DFT results

Calculations on N_Se in In2Ni3Se2 shandite (1 in 8) with PBEsol yield a substitution energy of 1.50 eV. Calculations on the (10-10) surface of Hf2NiAsP (P63/mmc) (9.8 Å film) with r2SCAN yield a work function of 3.90 eV. Calculations on neutral V_Nb (site 5 of 6) in Nb3Se5 (niobium selenide) (P1, triclinic) (48-atom cell, Nb-rich) with r2SCAN yield a formation energy of 3.82 eV. With PBEsol, we obtain for Ba6MgPbO2 (barium magnesium lead oxide) (Fm-3m, cubic) a bulk modulus of 34 GPa. With r2SCAN, we obtain for the (100) surface of Ti2NbCN2 (I4mm) (9.1 Å film) a density of states within about 0.2 eV of the Fermi level of 0.408 states/eV per atom. With MACE-MPA-0 (machine-learned potential), we obtain for ordered Cd0.8Hg0.2Se0.2Te0.8 (Cm, monoclinic) a shear modulus (Hill average) of 12.86 GPa, a Young's modulus (Hill average) of 34.32 GPa, a Poisson's ratio (Hill average) of 0.335, a longitudinal speed of sound in a polycrystal of 2.983 km/s, a transverse speed of sound in a polycrystal of 1.487 km/s and an elastic Debye temperature of 151.3 K. With SOGGA, we obtain for Pb_B in Mg3BN3 (P4/mmm, tetragonal) (1 in 8) a substitution energy of 6.54 eV. Calculations on the (010) surface of MoCoNi2Si5 (molybdenum cobalt nickel silicide) (Imm2, orthorhombic) (5.7 Å film) with HSE06 yield a calculated band gap of 0.00 eV. Calculations on the (001) surface of Rh-In-Sn compound Rh4InSn6 (I-42m, tetragonal) (9.7 Å film) with HISS yield a calculated band gap of 0.00 eV. Calculations on Ge_Al (next to 12 Al) in Au-Al compound AuAl7 (Fm-3m, cubic) (1 in 56) with HSE12s+SOC (remark: doubtful) yield a density of states within about 0.4 eV of the Fermi level of 0.308 states/eV per atom. Calculations on Si4C (C2/m) with r2SCAN yield a density of states within about 0.4 eV of the Fermi level of 0.114 states/eV per atom. Calculations on the (001) surface of VNbO4 (vanadium niobium oxide) (C2/m, monoclinic) (18.7 Å film) with GAM yield a work function of 4.17 eV. With optB88-vdW, we obtain for Au_Cu (site 2 of 2) in Pt-Cu compound PtCu3 (I4/mmm, tetragonal) (1 in 24) a density of states within about 0.4 eV of the Fermi level of 0.351 states/eV per atom. Calculations on the (110) surface of Pd3Zn2O8 (palladium zinc oxide) (C2/m, monoclinic) (10.0 Å film) with r2SCAN+rVV10 yield a surface energy of 1.60 J/m2. Calculations on neutral V_Ir in Nb2IrSi2 (niobium iridium silicide) (C2/m, monoclinic) (30-atom cell) with SG4 yield a density of states within about 0.4 eV of the Fermi level of 0.500 states/eV per atom. Calculations on the (101) surface of Hf3Zn2 (P4/mmm) (9.5 Å film) with PET-MAD-S 1.6 (machine-learned potential) yield a surface energy of 2.01 J/m2. In the lab, undoped Ca3V2O8 (R3c) shows a band gap of 3.55 eV (powder, UV-vis diffuse reflectance). With r2SCAN+rVV10, we obtain for Pb_Ca (site 2 of 2) in Ca3V2O8 (calcium vanadium oxide) (C2/m, monoclinic) (1 in 12) (remark: doubtful: the cell isn't fully relaxed) a calculated widest gap near the Fermi level of 3.781 eV and a calculated gap between filled and empty levels of 3.781 eV. Calculations on Zr3Pd5 (P4/mmm) with HSE03 yield a density of states within about 0.4 eV of the Fermi level of 0.471 states/eV per atom. Calculations on F_O (site 3 of 4) in dolerophanite (Cu2SO5) (1 in 20) with PBEsol (remark: doubtful) yield a substitution energy of -0.37 eV. Measurements on undoped SiO2 (phase not stated) find a band gap of 9.0 eV (300 K). With PBEsol, we obtain for neutral V_Si in β-cristobalite SiO2 (I-42d, tetragonal) (24-atom cell) a calculated widest gap near the Fermi level of 4.224 eV and a calculated gap between filled and empty levels of 0.000 eV. Calculations on neutral V_Ga (site 2 of 3) in Ga3As2Sb (P-4m2, tetragonal) (24-atom cell, from the pure elements) with LDA (remark: doubtful: it includes the strain energy of another functional's geometry) yield a formation energy of 2.52 eV. Calculations on neutral V_Au in La-Rh-Au compound La2Rh2Au (Cmmm, orthorhombic) (25-atom cell) with AM05 yield a density of states within about 0.4 eV of the Fermi level of 0.622 states/eV per atom. With HSE06, we obtain for the (001) surface of Hf2Zr2Nb3N7 (hafnium zirconium niobium nitride) (C2/m, monoclinic) (14.0 Å film) a density of states within about 0.2 eV of the Fermi level of 0.257 states/eV per atom. With PBEsol, we obtain for Mg_Zn in Ag-Zn-Al compound Ag3Zn2Al6 (R-3m, rhombohedral) (1 in 8) a substitution energy of -0.06 eV.